Calculated properties

## Pd (Fm-3m)
PBEsol results
volume: 15 Å³ per atom
experiment: volume = 14.75 Å³/atom (diffraction)